Simulation summary

Formula, Symmetry, Case, Method, V/N [Å³ per atom], lab value
NaCu15P16N32, I-4, -, r²SCANh, 9.6, -
Mn2Se3, R-3, -, DFT (r2SCAN), 21.4, -
Sc6Pt5Ag, Immm, -, DFT (r2SCAN), 18.0, -
GaZr6N3, P21/m, -, DFT (r2SCAN), 16.0, -
Ba4In6O13, Iba2, -, r²SCANh, 15.7, volume 15.51 Å³/atom (diffraction)
Sc3Fe2Si3, Cmcm, nonmagnetic calculation, DFT (r2SCAN), 15.6, -
ordered Ba0.5Ca0.5S, P4/mmm, -, DFT (r2SCAN), 28.7, -
In11Mo12SbO48, C2/m, -, r²SCAN+U, 12.0, -
SnSb4Se7, P-3m1, -, HSE06+D3, 25.5, -
Li2HgSiO4, Pmn21, -, r²SCAN+rVV10, 11.0, -
HfFeGe, P-62m, -, DFT (r2SCAN), 15.6, -
La3HgBr3, Pm-3m, -, r²SCAN+rVV10, 33.8, -
Y3Zn2Al, P-3m1, -, r²SCAN+rVV10, 22.7, -
Y8As4S3, C2/m, -, DFT (r2SCAN), 24.3, -
CdGeSbAs, Cc, -, r²SCAN+rVV10, 27.9, -
In(TeO3)F, P21/c, -, HSE06+D3, 14.2, "volume 14.35 Å³/atom (293 K, diffraction)"
BaTl2Sb, P4mm, -, r²SCAN+rVV10, 34.2, -
Ag2TeBr6, R-3, -, r²SCAN+D4, 29.6, -
Ru3P2, P-4m2, -, DFT (r2SCAN), 13.9, -
Mn15GeO4F24, Cm, -, r²SCAN+U, 12.2, -
HfSi2O6, C2/c, -, DFT (r2SCAN), 12.7, -
YWN2, C2/m, -, DFT (r2SCAN), 11.8, -
Fe2Ni5Ga, Fmmm, -, DFT (r2SCAN), 11.2, -
Hf3Ta2Ge3, P63/mcm, -, DFT (PBEsol), 17.7, -